Crystal & Symmetry & Case & Theory & Computed energy gap [eV] & expt. \\
\hline
monoclinic CaCH$_{2}$O$_{3}$Cl & C2/m, no. 12 & - & HSE06@PBE & 5.2 & - \\
trigonal lanthanum lutetium oxide & P3m1, no. 156 & - & WC & 4.0 & LaLuO3 (perovskite, Pnma): optical gap 5.6 eV \\
orthorhombic BST50 & Amm2, no. 38 & on the lattice of BaSrHf2O6 & r2SCAN+rVV10 & 2.8 & BaSrTi2O6 (alloy, Pm-3m): band gap 3.46 eV (film, optical absorption edge) \\
wurtzite magnesium oxide & P6$_{3}$mc, no. 186 & +2.4% uniaxial strain along [0001] & HSE06@PBE & 5.1 & unstrained MgO (Fm-3m): band gap 7.83 eV \\